DFT results

MACE-MPA-0+D3(BJ) (machine-learned potential) predicts that N8 Si3 Zr3 in P-6 (remark: without LO-TO splitting) has an ω_max(Γ) of 816 1/cm.
SevenNet-0 (machine-learned potential) gives Co3 Ru1 in Cmc21 (remark: without LO-TO splitting) an ω_max(Γ) of 250 1/cm.
PET-OMat-S (machine-learned potential) predicts that Ge7 Hf3 Si4 in Cm (remark: without LO-TO splitting) has an ω_max(Γ) of 347 1/cm.
PET-OMat-S (machine-learned potential) predicts that Cr4 N5 Zr1 in I4/mmm (remark: without LO-TO splitting) has an ω_max(Γ) of 611 1/cm.
PBEsol predicts that Al1 Ga2 P3 in P3m1 (+2% biaxial strain in the (0001) plane, other dimensions held) (remark: without LO-TO splitting) has an ω_max(Γ) of 425 1/cm.
PBEsol predicts that K2PdC2 in P-3m1 (remark: without LO-TO splitting) has an ω_max(Γ) of 1828 1/cm. In the lab, K2PdC2 (P-3m1) shows a highest zone-centre phonon of 1850 cm⁻¹ (powder, Raman).
SevenNet-l3i5+D3(BJ) (machine-learned potential) predicts that HgCd3S2Se2 in P3m1 (+3% biaxial strain in the (0001) plane) (remark: without LO-TO splitting) has an ω_max(Γ) of 260 1/cm.
PBEsol predicts that Al1 Ga1 P1 Sb1 in P3m1 (+1.12% shear strain between [1-100] and [0001]) (remark: without LO-TO splitting) has an ω_max(Γ) of 416 1/cm.